Calculated properties

AlY2 (001) in Pnma, No. 62, slab thickness = 9.4 Å by GGA-PBEsol → work function 3.46 eV
Fe6Ge2P (10-10) in P-62m, No. 189, slab thickness = 5.5 Å by GGA-PBEsol → work function 4.70 eV
WV (001) in P4/nmm, No. 129, slab thickness = 12.2 Å by HSE → work function 4.29 eV
W3Ta2S8Se2 in Cm, No. 8, 2D sheet, 2 layers thick by LDA → work function 5.73 eV
Al2Ni2PtRu, slab cut parallel to the (110) plane, thickness t ≈ 8 Å by optPBE-vdW → work function 4.99 eV
BSe, point defect V_B^× in a sheet, 36-atom supercell by WC (remark: doubtful) → work function 5.15 eV
RhMgSb (110) in F-43m, No. 216, slab thickness = 10.9 Å by HISS → work function 4.26 eV
SiP, point defect As_Si in a sheet, 1-in-32 replacement by r2SCAN+rVV10 → work function 4.56 eV
Zn2Au2Sr (100) in I4/mmm, No. 139, slab thickness = 6.3 Å by PBEsol+D3(BJ) → work function 3.68 eV
TaZrC2 (100) in P4/nmm, No. 129, slab thickness = 9.6 Å by r2SCAN+SOC → work function 3.48 eV
IrPTe (010) in Pmn2_1, No. 31, slab thickness = 4.9 Å by HSE (remark: doubtful) → work function 4.85 eV
SnRh4Sc5 (110) in P4/mmm, No. 123, slab thickness = 8.9 Å by N12 → work function 3.53 eV
Ga2CoIr (110) in P4/mmm, No. 123, slab thickness = 8.3 Å by GGA-PBEsol → work function 5.03 eV
SnNi5As2 (001) in Immm, No. 71, slab thickness = 5.6 Å by WC → work function 4.91 eV
FePd5Cu6 in Immm, (001) surface, 17.2 Å film by r²SCAN → work function 4.82 eV
Ga2Mn2Sc2C (010) in C2/m, No. 12, slab thickness = 4.9 Å by HSE → work function 3.57 eV
NiCaSiGe2 (100) in I4mm, No. 107, slab thickness = 4.2 Å by LDA → work function 4.24 eV
CoHfSi2 (001) in Cmcm, No. 63, slab thickness = 7.8 Å by HSE (remark: doubtful) → work function 4.41 eV
TaSe2 in R-3m, No. 166, 2D sheet, 4 layers thick by r2SCAN+rVV10 → work function 4.81 eV; vs expt.: TaSe2 (P63/mmc): work function 5.5 eV (film, 4 layers, in-situ ultraviolet photoemission)
VNbTa3 (100) in C2/m, No. 12, slab thickness = 19.8 Å by r²SCAN → work function 3.66 eV
AuTa (110) in P4/mmm, No. 123, slab thickness = 12.2 Å by HSE → work function 4.35 eV
Ti4SiBi2, (101) film, about 9 Å thick (on the ordered crystal's own axes), with Hf for the outermost Ti by r²SCAN → work function 3.58 eV
IrV2C, slab cut parallel to the (11-20) plane, approximately 7 Å thick, indexed in the ordered unit cell, with Cu on the outermost Ir sites by HSE → work function 3.76 eV
PdIrHfSc (110) in F-43m, No. 216, slab thickness = 4.6 Å by GGA-PBEsol → work function 3.74 eV